First-principles data

Within HSE06 hybrid DFT, ordered Pt₄CuZn₀.₅Hg₀.₅ (I4/mmm, No. 139) is found to have an energy of formation of -0.19 eV/atom.
Within DFT (PBEsol), the Cd-Al compound Cd₄Al (Immm, No. 71) is found to have a density of 7.816 g/cm³, a mean distance to the nearest neighbour of 2.955 Å, a lattice constant a of 2.955 Å, a lattice constant b of 4.260 Å, a lattice constant c of 16.09 Å and a mean distance from the Cd site to its 12 nearest neighbours of 3.071 Å.
tin(IV) sulfide (Pbca, No. 61) was studied in PET-MAD-S 1.6 (machine-learned potential) (remark: without LO-TO splitting), where its top optical phonon equals 359 cm-1. In the lab, SnS2 (P-3m1) shows a highest zone-centre phonon of 339 cm⁻¹ (single crystal, room-temperature far-infrared reflectivity).
the Ba-Rh-Ag compound BaRhAg₂ (R-3m, No. 166) was studied in HSE03+SOC, where its calculated band gap equals 0.00 eV.
the Zn-Ti-Ta compound ZnTiTa (P4/nmm, No. 129) was studied in DFT (PBEsol), where its volume equals 16.1 Å³/atom.
C15 TaV₂ was studied in optB88-vdW, where its energy of formation equals -0.09 eV/atom.
scandium hafnium oxide (Sc₂HfO₂) (Immm, No. 71) was studied in MACE-MPA-0 (machine-learned potential), where its lowest optical phonon at the zone centre (negative if imaginary) equals 136.1 cm⁻¹.
Within DFT (PBEsol), calcium lead oxide (Ca₂Pb₃O₈) (C2/m, No. 12) is found to have a bulk modulus of 97 GPa.
Within r2SCAN meta-GGA, barium zincate (Cmcm, No. 63) (biaxial ε∥ = +2%, (010) plane) is found to have a mean lattice thermal conductivity at 300 K of 4.022 W/(m K) and a mean lattice thermal conductivity at 300 K with a single isotope of each element of 4.043 W/(m K).
IrAsTe (Pca2₁, No. 29) was studied in HSE06 hybrid DFT, where its calculated smallest direct gap equals 1.903 eV.
2H-silver aluminum oxide (biaxial ε∥ = +2%, (0001) plane) was studied in OFR2, where its volume equals 11.3 Å³/atom. When unstrained AgAlO2 (P63/mmc) is measured, the volume is 11.09 Å³/atom (diffraction).
gold copper indium sulfide (AuCuIn₂S₄) (I-4, No. 82) was studied in BEEF-vdW (remark: without LO-TO splitting), where its top optical phonon equals 296 cm-1.
Within r2SCAN meta-GGA, ordered Ga₀.₂₅Al₀.₇₅As₀.₇₅Sb₀.₂₅ (Cm, No. 8) is found to have a mean electron mass of 0.29 m_e.
the Au-Ag-In compound AuAg₂In (I4/mmm, No. 139) was studied in LDA (VWN), where its density of states within about 0.2 eV of the Fermi level equals 0.286 states/eV per atom and its mean Fermi velocity equals 11.24 10⁵ m/s.
Within PET-OMAD-S (machine-learned potential), Sc₃Sb₂Se (Immm, No. 71) (-3.6% strain along the [100] axis, no transverse cell relaxation) is found to have an energy relative to the unstrained cell of 12.64 meV/atom and a uniaxial stress, positive in tension of -5.052 GPa.
Ba2SrNiO4 (C2/c) was studied in rigid-ion Morse (force field) (remark: doubtful: it relaxed to a cell whose proportions differ from the given one's by over 8%), where its bulk modulus equals 62 GPa.
Within HSEsol, In7N3As3Sb (Imm2) is found to have a density of states within about 0.4 eV of the Fermi level of 0.089 states/eV per atom.
CdBePH (P3m1, No. 156) was studied in DFT (PBEsol), where its bulk modulus equals 68 GPa.
Within HSE06 hybrid DFT, HgZnSn2Sb4 (I-4) is found to have a calculated band gap of 0.00 eV.
Within rVV10, ordered SnS₁.₅Te₀.₂₅Se₀.₂₅ (Pm, No. 6) is found to have an energy of formation of -0.39 eV/atom.
the Ti-Cu compound Ti₃Cu₂ (I4/mmm, No. 139) (at 2 GPa) was studied in r2SCAN meta-GGA (remark: without LO-TO splitting), where its top optical phonon equals 301 cm-1.
the Pr-Au-Pb compound PrAuPb (P6₃mc, No. 186) was studied in PBEsol+U, where its net moment equals 0.68 μB/atom.
Within MACE-MPA-0 (machine-learned potential), BaSrBi2O2S3 (Cm) is found to have a bulk modulus of 32 GPa.
Within HSE06 hybrid DFT, MgAg₂SbS₄ (I-42m, No. 121) (same cell size and shape as MgCu₂SbS₄) is found to have a calculated band gap of 0.00 eV.
Mo3Te2SSe3 (Cm) was studied in rVV10 (remark: doubtful), where its mean electron mass equals 0.65 m_e.
Within GW (G0W0@HSE06), indium gallium nitride (In₂GaN₃) (P-3m1, No. 164) (uniaxial [0001] strain of -1.5%) is found to have a calculated band gap of 1.58 eV.
the Sr-Ca-La-Au compound SrCaLa₂Au (P4/mmm, No. 123) was studied in DFT (PBEsol), where its energy of formation equals -0.16 eV/atom.
Within MACE-MPA-0 (machine-learned potential), CuGa2S4 (I-4) is found to have a volume of 20.7 Å³/atom.
Within DFT (PBEsol), Nb2O5 (C2/m) is found to have a lowest optical phonon at the zone centre (negative if imaginary) of 89.28 cm⁻¹, a mean electronic relative permittivity of 4.263 and a long-wavelength refractive index (mean over directions) of 2.065. Measurements on Nb2O5 (B, C2/c) find a refractive index of 2.64 (at 632.8 nm).
Ba3As2P4N8O6 (P-1) (-2.4% uniaxial strain along [001]) was studied in HSE06 hybrid DFT, where its volume equals 13.6 Å³/atom.
VRh (P2/m) was studied in HSE06 hybrid DFT, where its lowest optical phonon at the zone centre (negative if imaginary) equals 126.4 cm⁻¹.
SrH₂PbO₂BrCl (Cm, No. 8) (+3% strain along the [100] axis, no transverse cell relaxation) was studied in HSE06 hybrid DFT, where its calculated smallest direct gap equals 4.375 eV.